According to PBEsol, NiZnAs (F-43m) has an E_f of -0.25 eV/atom.
According to PET-OMat-S (machine-learned potential), Cd2SnGeS6 (No. 146) (remark: doubtful: it includes the strain energy of another functional's geometry) has an E_f of -0.32 eV/atom.
According to HSE12s, Li2BeSiTe4 (No. 42) has a calculated band gap of 1.47 eV.
At the MS-B86bl level, Co4AgNi (No. 187) shows an E_f of 0.15 eV/atom.
According to PBEsol, ScInPbCl6 (P312) (on the lattice of ScInPbBr6) has an elastic constant C13 of 2.64 GPa, an elastic constant C33 of 6.63 GPa, an elastic constant C44 of 2.33 GPa and a VRH Poisson's ratio of 0.398.
According to HSE06, Cd5Se4Te (No. 160) has a unit cell dimension a of 4.403 Å, a cell parameter along the c axis of 53.98 Å, a volumetric mass density of 5.527 g/cm^3, a ⟨d_NN⟩ of 2.675 Å, a shortest Se–X distance (X in the first shell) of 2.653 Å and a largest Se–ligand distance in the first coordination shell of 2.681 Å.
According to vdW-DF2, Ba2SrCu3As3 (R32) (+1% uniaxial strain along [11-20], other dimensions held) has a density of electronic states g(E) within roughly 0.4 eV on either side of the Fermi level of 0.269 states/eV per atom.
At the PBEsol level, LiLa2NbO6 (No. 14) ((001) plane strained biaxially by +2.4%) shows a ΔE vs. the undeformed cell of 6.730 meV atom⁻¹ and an average in-plane stress (σ_xx + σ_yy)/2 (tensile > 0) of 3.458 GPa.
According to PBEsol, SrNi2Ga2 (No. 70) has an average volume per atom of 18.2 Å³ per atom.
At the PBEsol level, Cd2SeTe (No. 129) (-1.5% uniaxial deformation along [100]) shows a density of electronic states g(E) within roughly 0.2 eV on either side of the Fermi level of 0.311 states/eV per atom, a ΔE vs. the undeformed cell of 0.996 meV atom⁻¹ and a uniaxial normal stress (compression negative) of -0.955 GPa.
Experimentally, Mo6Co7 (R-3m) at ambient pressure has a volume of 12.90 Å³/atom (diffraction). According to MACE-MPA-0 (machine-learned potential), Mo6Co7 mu phase (under 4.5 GPa) has an average volume per atom of 12.4 Å³ per atom.
According to HSE06+D3(BJ), C18H10F3NO6S4 (No. 2) (under 2 GPa) (remark: doubtful: the cell isn't fully relaxed) has a calculated smallest valence-to-conduction band gap at the same k-point of 1.765 eV and a direction-averaged hole mass m_h (harmonic mean) of 5.296 m_0.
According to revTPSS, β-Al2TiO5 (No. 63) ((001) plane strained biaxially by +2.4%) has a calculated smallest valence-to-conduction band gap at the same k-point of 3.274 eV.
In experiments on unstrained TaCo2 (Fd-3m), the volume is 12.59 Å³/atom (diffraction). According to EAM (force field), TaCo2 (No. 227) ((001) plane strained biaxially by -0.75%) has an average volume per atom of 12.9 Å³ per atom.
At the BEEF-vdW level, TaMnSe5 (No. 11) (remark: not the ground state) shows a calculated band gap of 0.00 eV.
According to rVV10, AsSb2Te4 (No. 166) has a calculated band gap of 0.00 eV.